DFT results

Within rev-vdW-DF2, the (001) surface of W3Mo2 in C2/m (14.9 Å film) is found to have a vacuum work function of 4.12 eV. BiSbSe3 in R3m was studied in PET-OMAD-S+D3(BJ) (machine-learned potential), where its volume equals 25.7 Å3/atom. Within optB88-vdW, a NbTaC2(110) slab in P4/mmm (8.9 Å film) is found to have an electronic density of states near the Fermi level (within about 0.2 eV) of 0.422 states/eV per atom. A neutral vacant Cu site in AlCuRu in Fmmm (24-atom cell, from the pure elements) was studied in r2SCAN+SOC (remark: doubtful: it includes the strain energy of another functional's geometry), where its defect formation energy equals 0.87 eV. Within hybrid DFT (HSE06), an AlInPAs(11-20) slab in R3m (4.1 Å film) is found to have an E_vac − E_CBM of 3.42 eV. a B3Sb2As(100) slab in Imm2 (3.6 Å film) was studied in DFT (LDA) (remark: doubtful: it includes the strain energy of another functional's geometry), where its surface energy equals 1.16 J/m2. ZnMg2CdS3Se in Cm was studied in PET-OMAD-S (machine-learned potential), where its modulus of rigidity (Hill average) equals 18.90 GPa, its aggregate Young's modulus Y (VRH) equals 51.17 GPa, its frequency of the highest optical mode at Γ in the computed cell equals 338.4 1/cm, its ΔE_mix vs. R3m CdZn3S3Se and R3m CdMg3S3Se equals 4.866 meV/atom, its Poisson's ratio νH in the Hill approximation equals 0.354 and its longitudinal acoustic velocity (polycrystalline average) equals 4.804 km s⁻¹. Within r2SCAN+D3(BJ), Pt2SSe3 in Pm (remark: doubtful: the average over energy may be far from the value at the Fermi level itself, and can even change the other way) is found to have an electronic density of states near the Fermi level (within about 0.4 eV) of 0.153 states/eV per atom. Within DFT-PBEsol, the (010) surface of TiMo3N2 in Imm2 (4.2 Å film) is found to have a vacuum work function of 3.97 eV. The (110) surface of CsCl-type RbBr in Pm-3m (11.5 Å film) was studied in hybrid DFT (HSE06), where its E_vac − E_CBM equals 1.24 eV. A 2D sheet of PbGe3S4 was studied in DFT (LDA) (remark: doubtful), where its E_vac − E_CBM equals 2.94 eV. Within hybrid DFT (HSE06), SnSi2O6 in C2 is found to have a computed widest DOS gap near the Fermi level EF of 5.067 eV and a computed electronic gap between occupied and empty levels of 5.067 eV. Re7B3 in P63mc was studied in DFT (r2SCAN), where its electronic density of states near the Fermi level (within about 0.4 eV) equals 0.481 states/eV per atom. Within DFT-PBEsol, a SiGe5(100) slab in I-4m2 (4.0 Å film, hydrogen-capped) is found to have a computed Eg of 1.88 eV. Within PBE+D4, a neutral vacant Bi site (next to 2 Se and 4 Te) in Bi2Sb2Te5Se in P1 (30-atom cell, from the pure elements) (remark: doubtful: it includes the strain energy of another functional's geometry) is found to have a defect formation energy of 2.40 eV. N substituting for O (site 3 of 5) in Ti3SrBa2O9 in Amm2 (11.1% N) was studied in hybrid DFT (HSE06) (remark: doubtful), where its computed widest DOS gap near the Fermi level EF equals 1.642 eV. Al6PSb4As in Pm was studied in DFT (r2SCAN), where its mass density equals 3.910 g/cc, its mean nearest-neighbor separation equals 2.530 Å, its cell length a equals 7.323 Å, its b-axis lattice constant equals 4.228 Å, its unit-cell parameter c equals 10.35 Å and its cell angle beta (conventional cell) equals 90.01 °. Within DFT-PBE, F substituting for O in Cu2SrO2 in I4_1/amd (25% F) is found to have a unit-cell parameter c of 10.38 Å, a mean dopant-site bond length (CN = 2) of 2.519 Å and a volumetric strain based on volume per atom of 8.515 %. As substituting for Se in PtSnS3Se in P3m1 (under -0.8% of biaxial strain in the (0001) plane (on the ordered crystal's own axes), 1 in 4) was studied in PBE+D3(BJ) (remark: doubtful: the moment doesn't fit the electron count, so bands are partly filled on this k-mesh), where its net spin magnetic moment per cell equals 0.778 Bohr magnetons and its maximum local spin moment equals 0.190 Bohr magnetons. Zn2CaSr3N4 in Amm2 was studied in PW91 (remark: doubtful: it includes the strain energy of another functional's geometry), where its E_form equals -0.60 eV per atom. Within DFT-PBEsol, a neutral vacant N site in wurtzite aluminum nitride in P6_3mc (under +2.4% of biaxial strain in the (0001) plane, 48-atom cell) is found to have an avg. 1NN radial relaxation around the defect (+ outward, − inward) of -0.016 Å and a max. displacement of host atoms of 0.120 Å. Within MS2, NiClI in R3m is found to have a maximum local spin moment of 1.512 Bohr magnetons. Ge9Sn2C in Cm was studied in LAK (remark: doubtful: it includes the strain energy of another functional's geometry), where its ΔE_mix vs. P3m1 Ge3Sn and P3m1 Ge3C equals 1.785 meV/atom. P substituting for O in rutile GeO2 in P42/mnm (1 in 16) was studied in DFT-PBE, where its ΔE_sub equals 6.44 eV. Ge2Si3C3Sn2 in R3m was studied in DFT-PBE, where its electronic density of states near the Fermi level (within about 0.2 eV) equals 0.117 states/eV per atom. an InAuTe2(11-20) slab in P3m1 (9.1 Å film) was studied in DFT (LDA) (remark: doubtful: it includes the strain energy of another functional's geometry), where its surface energy equals 0.23 J/m2. Within DFT (LDA), a SnGe2SeTe2(11-20) slab in P3m1 (4.2 Å film) is found to have a VBM depth below vacuum of 4.75 eV. Within DFT (LDA), a sheet of SnBiSbTe4 in R3m (2 layers) (remark: doubtful) is found to have an E_vac − E_CBM of 4.51 eV. Neutral Cu in an interstitial position in Si3CGe2 in P3m1 (36-atom cell) was studied in DFT-PBE (remark: doubtful: a reported test of magnetic order or of stability may not show what is said of it), where its max. displacement of host atoms equals 1.294 Å. A 2D sheet of platinum disulfide in P-3m1 (1 layer) was studied in LDA (VWN), where its computed Eg equals 1.73 eV. As measured, PtS2 (1T layered, P-3m1) has a band gap of 1.03 eV (few layers, film, 3.8 nm, 77 K, STS). Within DFT-PBEsol, Zr4HfO10 in I4/mmm is found to have a cell length a of 3.576 Å and a unit-cell parameter c of 25.29 Å. A neutral vacant W site in 2H-tungsten diselenide (24-atom cell) was studied in optB88-vdW (remark: doubtful: the moment doesn't fit the electron count, so bands are partly filled on this k-mesh), where its computed electronic gap between occupied and empty levels equals 0.000 eV.